Simulation summary

At the PET-MAD-S 1.6 (machine-learned potential) level, Zn$_{2}$HgCd$_{3}$Te$_{6}$ (space group P3m1, no. 156) shows a formation energy of -0.5 eV per atom.

According to PBE, BaSrCa2Ti4O12 (space group I4/mmm) (+1% biaxial strain in the (001) plane) has a volume of 12 Å³ per atom.

According to PBEsol, L12 MnNi$_{3}$ (space group Pm-3m, no. 221) has a density of states within about 0.2 eV of the Fermi level of 1.122 states/eV per atom, a spin polarisation near the Fermi level of 10.19 %, a shear modulus (Hill average) of 106.2 GPa, a Young's modulus (Hill average) of 271.3 GPa, an elastic constant C11 of 289.3 GPa and an elastic constant C12 of 159.3 GPa.

According to PBEsol, Ca2MnVO6 (space group P4/mmm) has a density of states within about 0.2 eV of the Fermi level of 0.206 states/eV per atom, a spin polarisation near the Fermi level of -27.39 % and a largest spin moment on one atom of 2.440 μB.

According to PBEsol+D3(BJ), LiNaS$_{2}$ (space group P3m1, no. 156) has an energy relative to the P63/mmc order of 15.47 meV/atom.

According to r2SCAN, Pb2CO3Br2 (space group P4/mbm) has a hole mass (harmonic mean over directions) of 0.869 m_e.

At the PBEsol level, a free-standing 2D crystal of ScSbSe$_{2}$Te shows a formation energy of -0.8 eV per atom.

Experimentally, CdTe (P63mc) has a band gap of 1.47 eV (film, UV-Vis absorption). According to HSE06@PBE, wurtzite cadmium(II) telluride (space group P6$_{3}$mc, no. 186) (-2% (0001) biaxial strain) has a calculated smallest direct gap of 1.279 eV.

At the WC level, PAsO4 (space group Cmcm) (remark: doubtful: it includes the strain energy of another functional's geometry) shows a formation energy of -1.6 eV per atom.

According to PBE+U, Ni$_{12}$Pt$_{4}$La$_{3}$Eu$_{4}$ (space group I-42m, no. 121) has a lattice constant a of 7.526 Å and a lattice constant c of 14.50 Å.

According to PBE, Pt2NiAg2Cu7 (space group Pmmm) (-1.2% biaxial strain in the (001) plane) (remark: doubtful) has a density of states within about 0.4 eV of the Fermi level of 0.469 states/eV per atom.

According to PBEsol, TiSiO$_{4}$ (titanium orthosilicate) (space group Imm2, no. 44) has a formation energy of -2.9 eV per atom.

According to PET-MAD-S 1.6 (machine-learned potential), Zr5C2N3 (space group R-3m) has an elastic constant C44 of 172.2 GPa, a Poisson's ratio (Hill average) of 0.214, a longitudinal speed of sound in a polycrystal of 7.788 km/s, a transverse speed of sound in a polycrystal of 4.698 km/s and an elastic Debye temperature of 666.0 K.

At the GFN1-xTB (tight binding) level, Ga$_{3}$In$_{2}$P$_{5}$ (space group R3m, no. 160) (at 4 gigapascals) (remark: without LO-TO splitting) shows a highest zone-center phonon of 409 cm⁻¹.

At the PBEsol level, CsRbIn2BrCl5 (space group Imm2) shows a volume of 33 Å³ per atom.

When unstrained YAlO3 (P63/mmc) is measured, the volume is 12.34 Å³/atom (diffraction). According to r2SCAN, YAlO3 (space group Imma) (-2.25% uniaxial strain along [100]) has a volume of 10 Å³ per atom.